Computed values

Task: estimate the SevenNet-l3i5 (machine-learned potential) result for RuO2 (P42/mnm).
Answer: atomic volume 10.8 Å³ per atom
Experiment gives it a volume of 10.45 Å³/atom (diffraction).

Task: estimate the SevenNet-l3i5 (machine-learned potential) result for NaBa2Sr2B3N6 (Fmmm).
Answer: bulk modulus 68 GPa

Task: estimate the PBEsol0 result for brownmillerite Ca2Al2O5.
Answer: theoretical direct band gap 5.940 eV

Q: What does PET-OMat-S (machine-learned potential) give for Mg2HgZnSe4 (R3m)?
A: The bulk modulus is 46 GPa.

Task: estimate the HSE06+D3(BJ) result for C6H8N2O2 (P21/c) (under biaxial strain of +2.4% in the (001) plane).
Answer: conduction-band effective mass 2.72 m_0

Q: What does r2SCAN meta-GGA give for Sc5Co4Pd (P4/mmm) (under biaxial strain of -1% in the (001) plane) (remark: doubtful)?
A: The energy relative to the unstrained structure is 2.212 meV per atom.

Task: estimate the DFT (PBEsol) result for ScTa2Ga4 (I4/mmm) (under biaxial strain of +0.75% in the (001) plane).
Answer: atomic volume 17.1 Å³ per atom

Task: estimate the TM result for Mn2Au3 (I4/mmm) (remark: doubtful: it includes the strain energy of another functional's geometry).
Answer: ΔEf -0.06 eV per atom

Task: estimate the r2SCAN meta-GGA result for CV2 (P-3m1) (under biaxial strain of +1% in the (11-20) plane) (remark: doubtful: the average over energy may be far from the value at the Fermi level itself, and can even change the other way).
Answer: near-Fermi-level density of states (DOS, window half-width ≈ 0.2 eV) 0.413 states/eV per atom

Q: What does DFT (PBEsol) give for CoPtNiSi3 (Pmm2) (under biaxial strain of -1% in the (100) plane)?
A: The theoretical band gap Eg is 0.00 eV.

Q: What does r2SCAN meta-GGA give for ScAl4N5 (Immm) (under biaxial strain of -2.4% in the (001) plane)?
A: The atomic volume is 8.6 Å³ per atom.

Q: What does HSE06 hybrid DFT give for Cu2HgPbS3Se (Cm) (remark: doubtful: it includes the strain energy of another functional's geometry)?
A: The ΔEf is -0.25 eV per atom.

Task: estimate the r2SCAN meta-GGA result for WCo2 (C2/m) (remark: doubtful: the run may have ended in a false, metastable or unconverged electronic or spin state).
Answer: near-Fermi-level density of states (DOS, window half-width ≈ 0.2 eV) 1.011 states/eV per atom, Hill shear modulus 133.8 GPa and polycrystalline Young's modulus (Hill) 349.9 GPa

Q: What does DFT (PBEsol) give for Nb2Co8NiTa (P3m1)?
A: The atomic volume is 11.7 Å³ per atom.

Task: estimate the DFT (PBEsol) result for GaB2P2Sb (P3m1).
Answer: Hill shear modulus 79.63 GPa, polycrystalline Young's modulus (Hill) 191.9 GPa, single-crystal elastic constant C11 214.0 GPa, single-crystal elastic constant C12 54.88 GPa, single-crystal elastic constant C13 44.28 GPa and single-crystal elastic constant C33 262.0 GPa

Q: What does HSE06+D3 give for C30H12O4 (P-1) (at a pressure of 6 GPa)?
A: The theoretical band gap Eg is 1.68 eV.
In experiments on C30H12O4 (P-1), the optical gap is 2.2 eV (film, UV-vis absorption onset).